Computed values

Task: estimate the PET-OMAD-S+D3(BJ) (machine-learned potential) result for the neutral point defect Ir(Si) in cubic IrSi (space group P213, no. 198) (supercell of 32 atoms, under iridium-rich conditions).
Answer: formation energy 1.34 eV

Task: estimate the PET-OMAD-S+D3(BJ) (machine-learned potential) result for a nanosheet of monoclinic ZrHfSe4 (space group C2/m, no. 12) (number of layers: 1).
Answer: formation energy from the elements -1.13 eV/atom

Q: What does r2SCAN meta-GGA give for Hf2ZrSnTi4O16 (space group C2)?
A: The effective mass of electrons is 2.15 m_0.

Q: What does DFT-LDA give for the (110) surface plane of cubic ZnMn (space group Pm-3m, no. 221) (8.3 Å thick film) (remark: doubtful: it includes the strain energy of another functional's geometry)?
A: The surface formation energy is 2.01 J/m^2.

Q: What does DFT (PBEsol) give for the point defect Ti(Sc) (site 1 of 3) in monoclinic Sc2YN3 (space group C2/m, no. 12) (1-in-8 replacement) (remark: doubtful: it includes the strain energy of another functional's geometry)?
A: The substitution energy E_sub is 0.31 eV.

Task: estimate the DFT (PBE) result for the (11-20) surface plane of trigonal Si2CGe (space group P3m1, no. 156) (3.5 Å thick film).
Answer: computed smallest valence-to-conduction band gap at the same k-point 0.675 eV

Q: What does DFT (PBE) give for the neutral point defect V(Ag) in cubic Ag2Na (space group Fd-3m, no. 227) (24-atom supercell)?
A: The mean outward displacement of first-shell atoms from the defect site is -0.012 angstrom and the maximum host-atom displacement Δr_max is 0.022 angstrom.

Task: estimate the DFT (PBEsol) result for zinc-blende SnGe (remark: doubtful).
Answer: near-Fermi-level density of states (DOS, window half-width ≈ 0.2 eV) 0.044 states/eV per atom

Q: What does r2SCAN meta-GGA give for the (010) surface of TiTaSi4 (space group P2/c) (8.6 Å film)?
A: The near-Fermi-level density of states (DOS, window half-width ≈ 0.2 eV) is 0.576 states/eV per atom.

When AlN (P63mc) is measured, the electron affinity is 1.9 eV.
Q: What does DFT (PBE) give for the (10-10) surface plane of wurtzite AlN (space group P63mc, no. 186) (13.5 Å thick film)?
A: The electron affinity χ is 2.89 eV.

Task: estimate the PET-OMAD-S (machine-learned potential) result for monoclinic Sn3AlWTi (space group Cc, no. 9).
Answer: formation energy from the elements -0.04 eV/atom

Measurements on unstrained InS (orthorhombic, Pnnm) find a band gap of 2.11 eV (single crystal, 10 K, optical absorption).
Task: estimate the B3LYP result for monoclinic InS (space group C2/m, no. 12) (+1% biaxial strain in the (001) plane).
Answer: computed largest gap near EF 1.553 eV and computed electronic gap between occupied and empty levels 1.553 eV

Q: What does PW91 give for the point defect Sn(In) (site 2 of 2) in orthorhombic GaIn3P4 (space group Amm2, no. 38) (1-in-12 replacement) (remark: doubtful: it includes the strain energy of another functional's geometry)?
A: The substitution energy E_sub is 0.90 eV.

Task: estimate the DFT (PBE) result for the (010) surface of CoAl (space group C2/m) (7.7 Å film).
Answer: magnetic moment 0.37 μB/atom

Task: estimate the vdW-DF-cx result for a nanosheet of monoclinic Mo4STe7 (space group Pm, no. 6) (number of layers: 1).
Answer: near-Fermi-level density of states (DOS, window half-width ≈ 0.2 eV) 0.317 states/eV per atom

Task: estimate the DFT (PBE) result for a (110) film of LiPd2Sn (about 9 Å thick, with Ga for the outermost Sn) (remark: doubtful).
Answer: near-Fermi-level density of states (DOS, window half-width ≈ 0.2 eV) 0.454 states/eV per atom